compound, symmetry, case, theory, remark, result, expt.
In3Ga2AsSb4, R3m, +1% biaxial strain in the (0001) plane, r2SCAN+rVV10, -, DOS near EF (about ±0.2 eV) 0.030 states/eV per atom; elastic strain energy 1.986 meV/atom; half-trace of the in-plane stress tensor (compression negative) 1.037 GPa, -
Nb2CrMo, P4/mmm, -, MACE-MPA-0 (machine-learned potential), without LO-TO splitting, highest Γ-point phonon frequency 256 1/cm, -
Ti3MoIn2, #65, -, PBEsol, -, enthalpy of formation -0.23 eV/atom, -
ScP (scandium phosphide), #194, wurtzite-type initial configuration, r2SCAN, -, volume 23.1 Å³ per atom, ScP (Fm-3m): volume 18.74 Å³/atom (diffraction)
IrCo2PtSi4, #47, -, PET-OMat-S (machine-learned potential), -, volume 12.5 Å³ per atom, -
MnAu6Ag2, #12, "biaxial ε∥ = +1.2%, (100) plane", PBEsol+DMFT, -, largest long-lived d-shell local moment in the paramagnetic state 3.939 Bohr magnetons; highest instantaneous on-site magnetic moment of the d electrons 4.015 Bohr magnetons, -
Ti3C2Si, P63/mmc, at 3 GPa, PBEsol, -, DOS near EF (about ±0.4 eV) 0.299 states/eV per atom, -
HfRhP, #62, "biaxial ε∥ = +1.5%, (001) plane", HSE03, -, volume 15.2 Å³ per atom, -
Ge3Si6C, R3m, +2% biaxial strain in the (0001) plane, PET-OMAD-S (machine-learned potential), -, volume 19.2 Å³ per atom, -
Ca2Ag7AuP4, #6, "biaxial ε∥ = +1.2%, (001) plane", LDA, -, DOS near EF (about ±0.4 eV) 0.179 states/eV per atom, -
C10H4F2O2Se, #62, -, r2SCANh, -, calculated lowest direct band-gap energy E_dir 4.303 eV, -
Sr4PBiS, #107, external pressure of 2 GPa, r2SCAN, -, calculated lowest direct band-gap energy E_dir 1.080 eV, -
FeNiPt6, #139, -, EAM (force field), -, volume 13.9 Å³ per atom, -
Cd2SnSiAs4, #39, -, HSE06, doubtful: it includes the strain energy of another functional's geometry, total-energy difference E − E(ordered I-4) 25.76 meV/atom, -
Au2GaS3, #9, -, PBEsol, -, avg. NN distance at the S site (4 neighbors) 2.484 angstrom, -
BaLuCuAlO5, #99, cell parameters taken from BaLuCuFeO5, PBEsol+SOC, -, DOS near EF (about ±0.2 eV) 0.090 states/eV per atom, -
Pb2As2S3Po2, P-3m1, -, LDA, -, enthalpy of formation -0.29 eV/atom, -
Cu2ZnSnS4 (CZTS), #121, under uniaxial strain of +0.75% in the [110] direction, HSE06, -, mean transverse strain ε_trans -0.203 %, -
LN-type zinc metatitanate, -, under uniaxial strain of +2.4% in the [0001] direction, PET-OMAD-S (machine-learned potential), -, volume 10.3 Å³ per atom, -
Rb2LiAgBr2Cl2, Pmm2, -, CAM-B3LYP, -, calculated lowest direct band-gap energy E_dir 7.383 eV; median optical excitation energy 13.39 eV, -
Sr2Y2CuAgO8, #38, -, r2SCAN, doubtful: the result may have an error that comes from the set-up or the analysis, average first-shell bond length around the Y site 2.515 angstrom, -
NiSi (nickel monosilicide), #59, -, LAK, -, DOS near EF (about ±0.2 eV) 0.253 states/eV per atom; mean magnitude of the group velocity on the Fermi surface 6.130 10⁵ m/s, -
CuPS3, #136, external pressure of 1 GPa, HSE06, -, volume 21.0 Å³ per atom, -
Zr2SiC, P63/mmc, +1% biaxial strain in the (0001) plane, revTPSS, -, DOS near EF (about ±0.2 eV) 0.377 states/eV per atom, -